First-principles data

Formula; Symmetry; Method; Energy of formation [eV per atom]; measured
CaCl2-type platinum(IV) oxide; -; r2SCAN; -0.63; PtO2 (phase not stated): formation enthalpy = -134 kJ/mol (298 K)
ZnNi2O4; I41/a; r2SCAN+U; -1.22; -
Pt3Si2; Cmcm; PBEsol; -0.69; -
In4As3P; Pmm2; r2SCAN+rVV10; -0.36; -
La3CoZn; C2/m; r2SCAN; -0.12; -
Sc3ZrN4; Pm-3m; r2SCAN; -2.17; -
PtICl; R-3m; r2SCAN+rVV10; -0.34; -
rubidium iron molybdate; P-3; r2SCAN+U+rVV10; -1.96; -
ZnAu2SnTe3S; Cc; r2SCAN+rVV10; -0.19; -
tetragonal lead titanium oxide; -; PBEsol; -2.38; formation enthalpy = -286.5 kcal/mol, or -2.485 eV/atom (distorted CaTiO3 type, 298 K)
BiTe; P-3m1; rev-vdW-DF2; -0.19; formation enthalpy = -0.1762 eV/atom (298 K, EMF of concentration cells)
LaIn3S6; P21/m; r2SCAN; -1.18; -